| compound | space group | system | method | remark | result | experimental value |
|---|---|---|---|---|---|---|
| NiSbTe | P2_13, #198 | (001)-oriented surface, thickness t = 9.4 Å | PBEsol | - | electron work function 4.44 eV | - |
| PtSnS | Pca2_1, #29 | neutral vacancy on the Pt sublattice, 24 atoms per supercell, pure elements as reference | LDA | doubtful: it includes the strain energy of another functional's geometry | formation enthalpy 2.99 eV | - |
| Pb3SnS4 | Pm, #6 | neutral Sn interstitial, 32 atoms per supercell, pure elements as reference | optB88-vdW | doubtful: it includes the strain energy of another functional's geometry | formation enthalpy 2.19 eV | - |
| YMn2B2 | I4/mmm, #139 | C substituting for B, sublattice concentration 1/10 | HSE06 | doubtful: the cell isn't fully relaxed | density of states within about 0.4 eV of the Fermi energy 0.319 states/eV per atom; degree of spin polarisation around EF 13.61 %; net magnetic moment of the simulation cell (spin only) 36.84 μB; maximum atom-resolved spin moment 3.998 μB | - |
| Y2Cu4AlGe3 | C222 | Sb substituting for Ge (5-fold site), 1 in 9 | LDA | doubtful: it includes the strain energy of another functional's geometry | substitution energy 0.32 eV | - |
| LiO (dilithium peroxide) | Pnma, #62 | - | SevenNet-l3i5 (machine-learned potential) | - | heat of formation -1.39 eV atom⁻¹ | Li2O2 (P63/mmc): formation enthalpy = -634.1 kJ/mol (298 K, Kubaschewski thermochemical tables) |
| BaAl2S4 | Cccm | - | vdW-DF2 | - | hole effective mass (harmonic mean over directions) 0.864 m0 | - |
| Sn3Ge2Si2 | P1 | neutral Ge-on-Sn antisite (next to 3 Ge and 1 Sn), 28-atom cell, from the pure elements | optPBE-vdW | doubtful: it includes the strain energy of another functional's geometry | formation enthalpy -0.21 eV | - |
| GeSiS3 | P21/c | sheet, 2 layers | r2SCAN+rVV10 | - | cleavage energy Ecl 0.29 J m⁻² | - |
| TiNb2Ni3Cu3Al3 | Imm2 | - | BEEF-vdW | - | average volume per atom 13.7 Å³/atom | - |
| Ti (titanium) | P6/mmm, #191 | substitutional As dopant (11-fold site), sublattice concentration 1/36 | PBEsol | - | density of states within about 0.4 eV of the Fermi energy 1.167 states/eV per atom | - |
| SrPb2Ti3O9 | Pm | neutral O vacancy (site 6 of 9), 30-atom cell | r2SCAN | - | average outward displacement of the defect's nearest neighbors 0.359 angstrom; max. displacement of host atoms 0.499 angstrom | - |
| MoW2Ge3Si3 | Amm2, #38 | - | r2SCAN | - | mass per unit volume 9.939 g/cm3; average nearest-neighbour interatomic distance 2.611 angstrom; lattice parameter a 4.621 angstrom; length of lattice vector b 13.87 angstrom; unit cell dimension c 7.986 angstrom; average bond length from W to its 10 closest atoms 2.661 angstrom | - |
| cubic chromium(III) nitride | - | Ti substituting for Cr, sublattice concentration 1/16 | PBEsol+DMFT | not the ground state | largest paramagnetic-state d-shell local moment at long times 2.657 μB; maximum equal-time d-shell moment 2.918 μB | - |
| SiCl2 (silicon(II) chloride) | Pnma, #62 | neutral Si on the Cl site (site 1 of 2), 24-atom supercell | PBEsol | - | calculated maximum gap around the Fermi energy 0.881 eV; calculated HOMO-LUMO gap 0.091 eV | - |
| Co2AgAl | P-6m2, #187 | Pb substituting for Ag, sublattice concentration 1/9 | r2SCAN | - | density of states within about 0.4 eV of the Fermi energy 0.552 states/eV per atom; degree of spin polarisation around EF -37.24 %; maximum atom-resolved spin moment 1.552 μB | - |